First-principles data

r2SCAN+D3(BJ) gives orthorhombic NH₄At in Imm2, no. 44 a cell volume per atom of 16.6 Å³ per atom.
r²SCAN predicts that tetragonal RhAu₂Zn₄ in I4/mmm, no. 139 has a cell volume per atom of 16.0 Å³ per atom.
WC predicts that Hf2ZrZn3Al6 in C2/m has a cell volume per atom of 16.3 Å³ per atom.
r²SCAN predicts that orthorhombic Ti₂IrRh₃Sn₂ in C222, no. 21 has a cell volume per atom of 15.6 Å³ per atom.
PBEsol gives tetragonal GaVO₄ in I4̄, no. 82 (at a pressure of 6 GPa) a cell volume per atom of 12.6 Å³ per atom.
MACE-MPA-0 (machine-learned potential) gives NiAs-type AlP (at a pressure of 4 GPa) a cell volume per atom of 15.6 Å³ per atom.
PBEsol predicts that Ba4H4AtCl3 in I4mm has a cell volume per atom of 24.3 Å³ per atom.
r²SCAN gives orthorhombic Sr₂HfTe₄ in Pbam, no. 55 a cell volume per atom of 35.3 Å³ per atom.
r²SCAN gives hexagonal perovskite Ba₅Nb₄O₁₅ a cell volume per atom of 14.4 Å³ per atom. In the lab, it shows a volume of 14.28 Å³/atom (298 K, diffraction).
r²SCAN predicts that stannite-type Cu₂CoSiS₄ (remark: not the ground state) has a cell volume per atom of 17.6 Å³ per atom. In experiments on it, the volume is 17.87 Å³/atom (diffraction).
PBEsol gives tetragonal BeCuAgSnTe₄ in I4̄, no. 82 a cell volume per atom of 27.8 Å³ per atom.
r²SCAN predicts that white tin (Sn) (under uniaxial strain of +3% in the [110] direction) has a cell volume per atom of 27.9 Å³ per atom. Experimentally, unstrained Sn (I41/amd) has a volume of 27.06 Å³/atom (298 K, diffraction).